First-principles data

Formula; Space group; Case; Method; Remark; Result; measured
aluminium nitride; -; -2.4% biaxial strain parallel to (101̄0), zero out-of-plane strain; DFT (PBE); -; "directional harmonic mean hole mass ⟨1/m_h*⟩⁻¹ 0.675 m0; strain energy 18.60 meV/atom; average in-plane stress (tensile positive) -12.06 GPa"; -
TaLaMg₂O₆; R3̄, No. 148; (0001) biaxial strain, ε = -1%; DFT (PBEsol); doubtful; directional harmonic mean hole mass ⟨1/m_h*⟩⁻¹ 1.696 m0; -
PbO; Pmn21; -; rev-vdW-DF2; -; mean atomic volume 19.1 A^3/atom; PbO (P4/nmm): volume 19.68 Å³/atom (77 K, diffraction)
iron digermanide; Fmmm, No. 69; under an applied pressure of 20 GPa; DFT (PBEsol); -; "lattice parameter a 4.732 Å; unit cell dimension b 7.942 Å; c-axis length 7.958 Å; density ρ 8.932 g cm⁻³; average distance from each atom to its closest neighbor 2.409 Å; shortest Fe–neighbor distance in the first coordination shell 2.366 Å"; FeGe2 (tetragonal, I4/mcm) at ambient pressure: density 7.7 g/cm³